Simulation summary

TM predicts that HfGa2Al3 (P-4m2) has a ΔHf of -0.22 eV atom⁻¹.
HSE06 gives Sc2TiAlO (P4/mmm, no. 123) a ΔHf of -1.37 eV atom⁻¹.
PET-OMat-S (machine-learned potential) gives In3GaN2As2 (Cmm2, no. 35) a ΔHf of 0.04 eV atom⁻¹.
optPBE-vdW gives RbLiHgTe2 (I-4m2, no. 119) a ΔHf of -0.77 eV atom⁻¹.
LDA gives Zr3Bi2 (R-3m, no. 166) a ΔHf of -0.33 eV atom⁻¹.
PET-OMat-S+D3(BJ) (machine-learned potential) gives In3GaSe2S2 (R3m, no. 160) a ΔHf of -0.55 eV atom⁻¹.
MACE-MPA-0 (machine-learned potential) predicts that CaYbCo4Ge4 (Cmmm, no. 65) has a ΔHf of -0.51 eV atom⁻¹.
HSE06 gives AuCu3Zn4 (P4/mmm, no. 123) (remark: doubtful: it includes the strain energy of another functional's geometry) a ΔHf of -0.14 eV atom⁻¹.
SCAN predicts that Zr2MoAg (P4/mmm, no. 123) has a ΔHf of -0.15 eV atom⁻¹.
HSE06 predicts that Nb2Os3Sn2 (R3m, no. 160) has a ΔHf of -0.26 eV atom⁻¹.
PET-OMat-S (machine-learned potential) predicts that CsCdP (P-6m2) has a ΔHf of -0.32 eV atom⁻¹.
r2SCAN predicts that HfPt (P2_1/m, no. 11) has a ΔHf of -1.22 eV atom⁻¹. In the lab, HfPt (Cmcm) shows a formation enthalpy of -1.171 eV/atom (experimental value quoted from Gachon et al.).
PET-OMat-S (machine-learned potential) gives LiYSe2 (I4_1/amd, no. 141) a ΔHf of -1.70 eV atom⁻¹.
r2SCAN gives K2InLiTeSe (I2_12_12_1, no. 24) a ΔHf of -0.93 eV atom⁻¹.
HSE06 gives CaAg5In (I-4m2, no. 119) a ΔHf of -0.20 eV atom⁻¹.
rVV10 predicts that ZrPt2S2Se4 (C2/m) has a ΔHf of -0.65 eV atom⁻¹.
RPA@r²SCAN gives LiLaTe2 (R-3m, no. 166) a ΔHf of -1.52 eV atom⁻¹.
SevenNet-l3i5 (machine-learned potential) predicts that In5N2PSbAs (Cm) has a ΔHf of 0.06 eV atom⁻¹.
PBEsol gives CsLiS (P4/nmm) a ΔHf of -1.23 eV atom⁻¹.
HSE06 predicts that Ta2NbC2Si (I4mm) has a ΔHf of -0.42 eV atom⁻¹.
optB86b-vdW predicts that K2CaIBr3 (Cm, no. 8) (remark: doubtful: it includes the strain energy of another functional's geometry) has a ΔHf of -2.10 eV atom⁻¹.
PBEsol predicts that Ta5Rh2 (I4/mmm, no. 139) has a ΔHf of -0.23 eV atom⁻¹.
MACE-MPA-0 (machine-learned potential) predicts that SrInSiH (P3m1, no. 156) has a ΔHf of -0.33 eV atom⁻¹.
LDA gives InAlS2 (Cm, no. 8) a ΔHf of -0.91 eV atom⁻¹.
r2SCAN predicts that TaPt5 (Cmmm, no. 65) has a ΔHf of -0.56 eV atom⁻¹.
HSE06 predicts that NbMoCN (P-6m2, no. 187) (remark: doubtful: it includes the strain energy of another functional's geometry) has a ΔHf of -0.41 eV atom⁻¹.
PET-OMAD-S (machine-learned potential) predicts that Cd3Sn2Se4Te (R3m, no. 160) has a ΔHf of -0.41 eV atom⁻¹.
r2SCAN predicts that In2PtAg (P4/mmm, no. 123) has a ΔHf of -0.21 eV atom⁻¹.
r²SCAN+SOC predicts that LaYSc2Au4In4 (C2/m, no. 12) (remark: doubtful: it includes the strain energy of another functional's geometry) has a ΔHf of -0.77 eV atom⁻¹.
LDA predicts that PdNiSn4 (P4/mmm, no. 123) has a ΔHf of -0.34 eV atom⁻¹.
r2SCAN gives ScAu2Si2 (I4/mmm, no. 139) a ΔHf of -0.41 eV atom⁻¹.
vdW-DF-C09 gives YNiAgZn (R3m) a ΔHf of -0.26 eV atom⁻¹.